Calculated properties

| crystal | symmetry | system | method | remark | result | experimental value |
|---|---|---|---|---|---|---|
| Cu2SnTe3 | Cc | -3% uniaxial strain along [001] | HSE06 | doubtful | computed electronic band gap 0.23 eV | - |
| Pb3Au2Zn2P4 | P-3m1, No. 164 | +3.6% shear strain between [11-20] and [0001] | r²SCAN | - | R at 589 nm 52.40 %; n(589 nm) 4.365; k (589 nm) 2.810; n(193 nm) 1.095; k (193 nm) 2.059 | - |
| C8H8OS2 | P-1 | - | HSE06+D3 | - | length of lattice vector a 6.917 Å; b 7.911 Å; c lattice constant 8.096 Å; volumetric mass density 1.523 g cm⁻³; mean nearest-neighbour distance 1.211 Å | - |
| MgLi2PbS4 | I-42m | - | PBEsol | - | volume 22.3 Å3/atom | - |
| CsCl-type MnPd | - | - | r²SCAN | not the ground state; doubtful | ⟨vF⟩ 5.448 10⁵ m/s | - |
| C2H12N12O4 | C2/c | at 4 GPa | HSE06+D3 | - | computed electronic band gap 3.20 eV | - |
| MgZrNi2 | Fm-3m, No. 225 | - | PET-OMat-S (machine-learned potential) | - | volume 15.2 Å3/atom | - |
| V3Zn2 | I4/mmm | +1% uniaxial strain along [110] | r²SCAN | - | DOS near EF (about ±0.2 eV) 0.639 states/eV per atom; elastic strain energy -0.081 meV/atom; uniaxial stress (+ tensile, − compressive) -0.387 GPa | - |
| ordered Cd0.5Hg0.5Se0.25Te0.75 | Cm, No. 8 | - | Stillinger-Weber (force field) | - | bulk modulus B0 45 GPa | - |
| 1T-PtTe2 | - | - | HSE12s | - | computed electronic band gap 0.00 eV | PtTe2 (1T monolayer, P-3m1): band gap 0.51 eV (monolayer, film, scanning tunneling spectroscopy) |
| V4RhPt | F-43m, No. 216 | +2.4% biaxial strain in the (001) plane | r²SCAN | - | volumetric mass density 10.18 g cm⁻³; mean nearest-neighbour distance 2.535 Å; smallest first-neighbour distance of rhodium 2.785 Å; longest Rh–neighbour distance in the first coordination sphere 2.986 Å; out-of-plane strain normal to (001) -2.629 % | - |
| Y3Hg4Al2 | C2/m, No. 12 | - | r²SCAN | - | ⟨dNN⟩ (Hg site, 3-fold coordination) 2.776 Å | - |
| Fe3Co2Ni7 | C2, No. 5 | +2% biaxial strain in the (001) plane, other dimensions held | PET-OMat-S (machine-learned potential) | - | elastic strain energy 11.79 meV/atom; mean in-plane normal stress in the tension-positive convention 8.282 GPa | - |
| ZnCdTe2 | P-4m2 | -3% uniaxial strain along [110] | r²SCAN | - | length of lattice vector a 4.424 Å; c lattice constant 12.91 Å; volumetric mass density 5.697 g cm⁻³; mean nearest-neighbour distance 2.719 Å; smallest first-neighbour distance of cadmium 2.813 Å; longest Cd–neighbour distance in the first coordination sphere 2.818 Å | - |
| MgCd5SeTe5 | P3m1, No. 156 | - | PET-OMat-S (machine-learned potential) | - | bulk modulus B0 36 GPa | - |
| ilmenite-type ZnGeO3 | R-3, No. 148 | +1.5% shear strain between [0001] and [1-100] | HSE06 | - | computed smallest direct gap 4.598 eV; elastic strain energy 0.258 meV/atom; shear stress τ 0.456 GPa | - |
| TlSrF3 | Pm-3m, No. 221 | on the lattice of TlYbF3 | MS1 | - | onset of the high-absorption region (α ≥ 10/μm) 4.894 eV; R at 589 nm 8.245 %; n(589 nm) 1.806; k (589 nm) 0.000; n(193 nm) 2.024; k (193 nm) 0.960 | - |
| Mg3RuPd2Si3 | P-62m | - | PET-OMAD-S (machine-learned potential) | - | volume 14.9 Å3/atom | - |
| CrCoPt6 | P4mm, No. 99 | - | r2SCAN-L | - | net magnetization 0.00 μB per atom | - |
| Ag5SbS4 | C2/m | - | vdW-DF-C09 | doubtful: it includes the strain energy of another functional's geometry | formation energy per atom -0.17 eV atom⁻¹ | - |
| Sc4SnSiS2 | I-4m2 | - | PBEsol | - | volume 19.7 Å3/atom | - |
| Pd9AuSn2 | P-3m1, No. 164 | - | HSE06 | - | computed electronic band gap 0.00 eV | - |
| Li2NbVSe4 | P-6m2, No. 187 | - | r²SCAN | without LO-TO splitting | maximum zone-center phonon frequency (no LO-TO splitting) 400 1/cm | - |
| B6NP5 | Pmm2, No. 25 | - | HSE06 | - | volume 10.5 Å3/atom | - |
| TaMnPd2 | I4/mmm | - | PET-OMat-S (machine-learned potential) | not the ground state | lowest Γ-point phonon frequency excluding acoustic modes (imaginary reported as negative) 122.6 1/cm | - |
| Bi3SbS3 | P21/m, No. 11 | +1% biaxial strain in the (100) plane | HSE06 | - | computed electronic band gap 1.00 eV | - |
| Ca2MoO5 | I4mm, No. 107 | - | MN15-L | - | computed smallest direct gap 2.559 eV | - |
| Sr2Ga2Bi | Cmmm | +3% biaxial strain in the (001) plane | HSE06 | - | computed electronic band gap 0.00 eV | - |
| LaMgGa | P63/mmc, No. 194 | - | HISS | - | DOS near EF (about ±0.2 eV) 0.321 states/eV per atom | - |
| In3Ga4P6As | Cm | - | r²SCAN | - | length of lattice vector a 17.52 Å; b 4.006 Å; c lattice constant 9.834 Å; volumetric mass density 4.590 g cm⁻³; mean nearest-neighbour distance 2.406 Å; lattice angle β of the conventional cell 112.1 deg | - |
| Hf5Ga6 | Cmmm, No. 65 | - | PBEsol | - | DOS near EF (about ±0.4 eV) 0.505 states/eV per atom | - |
| Zn2CrAl3O8 | R-3m, No. 166 | - | PET-OMat-S (machine-learned potential) | - | volume 10.0 Å3/atom | - |